Simulation summary

As measured, V3Si (A15 (beta-tungsten structure), Pm-3n) has a work function of 4.4 eV ((001) face, previous measurement quoted). We ran r2SCAN on the trivanadium silicide(101) surface [P4_2/n] and found that its electron work function is 4.15 eV. When trigonal Na3InCl6 [P-31c] is calculated with HSE06, the heat of formation is -1.68 eV/atom. We ran r2SCAN+U on Ba3CaTi4(PO4)8 [C2/m] (spin-paired calculation) and found that its ρ_calc is 3.60 g/cc. When Ag2HgI2 [R-3m] is calculated with G0W0 from r2SCAN (with r2SCAN's spin-orbit coupling added), the computed lowest direct G₀W₀ quasiparticle gap including SOC is 2.38 eV and the computed offset of the smallest direct gap above the band gap in G0W0 with SOC is 0.03 eV. We ran r2SCAN on FeIr3 [I4/mmm] and found that its heat of formation is 0.20 eV/atom. When Zn3WN4 [Pmn21] is calculated with G0W0 from r2SCAN, before the exciton, the computed Eg (G0W0, no excitonic correction) is 3.82 eV. When the (100) surface of antiperovskite La3AlN [Pm-3m] is calculated with PBEsol, the surface formation energy is 0.91 J/m². When Ho2Mo2C3 [C2/m] is calculated with r2SCAN, the shear modulus G is 110 GPa and the modulus of elasticity in tension is 271 GPa. When Y8V7MoO32 [I-4] is calculated with B3LYP, the mean atomic volume is 12.2 A^3/atom. When ScMn2Al5 [I4/mmm] is calculated with r2SCAN, from the Fermi surface, the average Drude plasma frequency is 2.86 eV. We ran r2SCAN on the point defect O_i in Sc4ZrN5 [Immm] and found that its Eb of one added O atom is 0.05 eV, its change in cell volume induced by one extra oxygen atom is 12.4 Å3 and its ΔM_tot of the cell on adding one O atom is 0.00 μ_B. When HfAl2Ge [I-4m2] is calculated with r2SCAN+rVV10, the bulk modulus is 115 GPa.